First-principles data

LaZn (space group Pm-3m, #221) was studied in PBEsol, where its bulk modulus equals 53 GPa.
RbIn (space group Fd-3m, #227) was studied in r2SCAN (remark: doubtful), where its density of states within about 0.2 eV of the Fermi energy equals 0.129 states/eV per atom.
RbICl2 (space group R-3m, #166) was studied in PET-OMat-S (machine-learned potential), where its bulk modulus equals 9 GPa.
Within LDA, antifluorite Li2S (space group Fm-3m, #225) is found to have a bulk modulus of 46 GPa. When it is measured, the bulk modulus is 41 GPa.